Calculated properties

La2BeB7 in P4bm by r2SCAN meta-GGA -> K_0 151 GPa
InAl6Sb7 in P63 by r2SCAN+rVV10 -> K_0 56 GPa
Cu3CdO4 in Pm-3n by r2SCAN+U -> K_0 177 GPa
Ca2YTh3Sb6 in C2/c by r2SCAN meta-GGA -> K_0 60 GPa
Zr3NiSi3 in Cmcm by r2SCAN meta-GGA -> K_0 159 GPa
Al4SiS8 in F-43m by r2SCAN+rVV10 -> K_0 73 GPa
RbSc2Hf2N5 in R-3m by r2SCAN meta-GGA -> K_0 163 GPa
La3NiGeS7 in P1 by r2SCAN meta-GGA -> K_0 64 GPa
BaSrCa3V3O13 in P-3 by r2SCAN+U -> K_0 79 GPa
Y4Hf4N7 in P-3m1 by r2SCAN meta-GGA -> K_0 200 GPa
Sr2SmSbO6 in P21/c by r2SCAN meta-GGA -> K_0 141 GPa
WC-type RuB by DFT (PBEsol) -> K_0 333 GPa; vs experiment: bulk modulus = 261 GPa (powder)
LaOs2B2 in P6222 by r2SCAN+rVV10 -> K_0 197 GPa
Ni5Zn2SiB2 in P4/mbm by r2SCAN meta-GGA -> K_0 207 GPa
AlNb2N3 in P63/mmc by r2SCAN meta-GGA -> K_0 316 GPa
LiZr2Ta2C3O2 in R-3m by r2SCAN meta-GGA -> K_0 189 GPa